MgSn2Br6 (P-31m), (10-10) surface, 18.2 Å film by vdW-DF-C09 -> electron affinity 3.75 eV
LaAg2 (Imma) by DFT (PBE) -> density of states within about 0.2 eV of the Fermi level 0.830 states/eV per atom
rhombohedral LaAlO3 (R-3c) by LAK -> formation energy -3.67 eV per atom; vs experimental value: formation enthalpy -3588 kJ/mol for La2Al2O6 (298 K)
Ni4Mn3Al (Im-3m), neutral Ni vacancy, 32-atom cell by DFT (PBEsol) -> mean outward shift of the defect site's first shell of neighbours -0.071 Å, largest shift of a host atom 0.074 Å
ZnCd3Se4 (No. 121), freestanding sheet, 1 layer by DFT (LDA) -> ionization energy 6.17 eV
Pb2SSe (No. 123), (110) facet, 6.0 Å film by DFT (PBEsol) -> ionization energy 4.39 eV
Y4Pt4Sn3Ge (No. 215) by DFT (LDA) -> density of states within about 0.4 eV of the Fermi level 0.945 states/eV per atom
thorium tritelluride (ThTe3) (No. 11), freestanding sheet, 1 layer by rVV10 -> cleavage energy 0.36 J/m²
RuFe2Pd (No. 123) by DFT (PBEsol) (remark: not the ground state; without LO-TO splitting) -> highest zone-center phonon 237 cm⁻¹
NaMnP (P4/nmm), neutral Li interstitial, 24-atom cell by DFT (PBEsol) -> density of states within about 0.4 eV of the Fermi level 0.577 states/eV per atom, spin polarisation near the Fermi level -22.24 %, net spin moment of the cell 10.03 μB, largest spin moment on one atom 1.374 μB
polar orthorhombic zirconia by DFT (PBEsol) -> volume 11.2 Å³ per atom; vs experimental value: volume 11.28 Å³/atom (diffraction)
ZrSiC2 (No. 156), Hf_Zr center (site 1 of 2), 1 in 8 by DFT (PBE) (remark: doubtful: it includes the strain energy of another functional's geometry) -> substitution energy -0.11 eV
ZrAsBr (No. 156) by optB88-vdW -> electron effective mass 1.00 electron masses
YScAs2 (No. 123), (110) facet, 8.4 Å film by DFT (PBE) (remark: doubtful: it includes the strain energy of another functional's geometry) -> surface energy 0.61 J/m²
PbSiGe2 (No. 156), neutral Si_Ge center (next to 1 Pb and 3 Si), 32-atom cell by DFT (r2SCAN) -> density of states within about 0.4 eV of the Fermi level 0.117 states/eV per atom
LiCuIn2F8 (No. 12) by DFT (PBEsol) -> density 4.813 g/cm³, mean distance to the nearest neighbour 2.060 Å, lattice constant a 9.243 Å, lattice constant b 7.006 Å, lattice constant c 6.634 Å, β of the conventional cell 133.4 °
Rh2O3(II)-type indium oxide, (010) facet, 8.4 Å film by DFT (PBE) -> ionization energy 6.30 eV; vs experimental value: In2O3 (Ia-3): ionisation energy 8.15 eV
GeSi2O6 (No. 5), neutral V_Ge center, 36-atom cell, from the pure elements by PET-OMat-S (machine-learned potential) -> formation energy 12.43 eV
Ru2Co4PtGe2Si2 (P3m1) by MACE-MPA-0 (machine-learned potential) -> formation energy -0.24 eV per atom
CsMn2P2 (No. 139), (101) facet, 7.4 Å film by DFT (PBE) -> density of states within about 0.2 eV of the Fermi level 0.438 states/eV per atom, spin polarisation near the Fermi level -52.08 %, largest spin moment on one atom 2.917 μB
zinc-blende aluminum antimonide, (110) facet, 17.4 Å film by DFT (PBEsol) -> ionization energy 4.85 eV; vs experimental value: ionisation energy 5.22 eV (single crystal, (110) face, 2e+17 carriers per cm³, 300 K, p-type, photoemission threshold)
titanium orthosilicate (TiSiO4) (No. 65) by DFT (PBE) -> volume 9.4 Å³ per atom
Zr2SiGe (No. 47) by WC -> density of states within about 0.4 eV of the Fermi level 0.496 states/eV per atom
CrB4 (Immm), (110) surface, 9.6 Å film by DFT (PBE) (remark: doubtful: it includes the strain energy of another functional's geometry) -> surface energy 2.37 J/m²
Sc2AlCu (P4/mmm) by DFT (PBE) -> density of states within about 0.4 eV of the Fermi level 0.813 states/eV per atom, energy of mixing from ScCu and ScAl in the Pm-3m structure 24.63 meV/atom
Al4SbAs2P (No. 111) by DFT (PBEsol) -> density 3.597 g/cm³, mean distance to the nearest neighbour 2.450 Å, lattice constant a 5.745 Å, lattice constant c 5.741 Å, mean distance from As to its 4 nearest neighbours 2.476 Å, mean distance from Sb to its 4 nearest neighbours 2.592 Å
K2PdCl4 (P4/mmm), Na substituting for K, 1 in 8 by MACE-MPA-0 (machine-learned potential) -> substitution energy 0.61 eV
Ni2SbPS6 (No. 157) by optB88-vdW (remark: doubtful: the moment doesn't fit the electron count, so bands are partly filled on this k-mesh) -> largest spin moment on one atom 0.499 μB
Ge5STe4 (No. 8) by PET-MAD-S 1.6 (machine-learned potential) -> lowest optical phonon at the zone centre (negative if imaginary) 40.95 cm⁻¹
wurtzite SiGe (No. 186), (10-10) facet, 16.9 Å film, hydrogen-capped by HSE06@PBE -> ionization energy 4.64 eV
B20 RuGe, (001) facet, 9.7 Å film by MACE-MPA-0 (machine-learned potential) -> surface energy 1.63 J/m²
K2TaSbO6 (No. 123), N_O center (next to 2 Ta), 3.33% N by DFT (r2SCAN) (remark: doubtful) -> computed widest gap near the Fermi level 0.890 eV, computed gap between filled and empty levels 0.890 eV